First-principles data

At the PET-OMat-S (machine-learned potential) level, high-temperature cubic Ni3Sn (remark: doubtful: the cell is unstable against strain in DFT) shows a stiffness matrix element C11 of 145.1 GPa, a stiffness matrix element C12 of 172.4 GPa and a stiffness matrix element C44 of 99.70 GPa.
Measurements on SiC (R3m) find a volume of 10.36 Å³/atom (diffraction). According to GGA-PBEsol, 4H-SiC (initial space group P63mc, form 2) has a volume per atom of 10.4 A^3/atom.